DFT results

β-dialuminium titanium pentaoxide; r²SCAN; enthalpy of formation -3.31 eV atom⁻¹ [expt.: formation enthalpy = -2607.1 kJ/mol (rhomb, 298 K)]
Mo6NdSb2Te6 in R-3, no. 148; r²SCAN; mass per unit volume 7.67 g/cm^3; E_compound − E_competing phases 100 meV/atom; N(E_F) 0.33 per eV per atom
SrCa3Se4 in R-3m; r2SCAN+rVV10; net magnetization 0.00 μB per atom
Al2Ge2O7 in C2/c, no. 15, carriers: electrons; HSE06 with spin-orbit coupling where it matters, at 300 K; m*_DOS,e (HSE06) 0.40 m0
CH4 in I-42m; r2SCAN+rVV10; mass per unit volume 0.62 g/cm^3; atomisation energy per atom 3.67 eV atom⁻¹
CaSnO3 in Pnma, Ga on Sn's site; the study of a defect (r2SCAN, against HSE06's band edges, with one trapped carrier's self-interaction removed); E_form (mid-gap Fermi level, growth conditions favoring the defect) 1.01 eV
Ba2CuO3 in Immm, (110) surface; r2SCAN+rVV10; surface formation energy 0.73 J/m^2
Sc2WAl3 in R-3m, (21-31) surface; r²SCAN; work function φ 3.73 eV
NiTa2O6 in P42/mnm; r2SCAN+U; mass per unit volume 8.41 g/cm^3; E_compound − E_competing phases -35 meV/atom
AcAlBa2O5 in I4/mcm, no. 140; an estimate of Ce³⁺'s light (PBEsol ΔSCF and a learned potential's force constants, scaled to measurement) (remark: in a strongly distorted host); estimated Ce³⁺ 5d–4f photoluminescence (PL) energy 3.10 eV
C2SbTi3 in P-3m1, no. 164; r²SCAN; incompressibility 163 GPa
PbSe3Te in R3c, no. 161; r2SCAN+rVV10; mass per unit volume 5.92 g/cm^3; E_compound − E_competing phases 81 meV/atom; atomisation energy per atom 2.94 eV atom⁻¹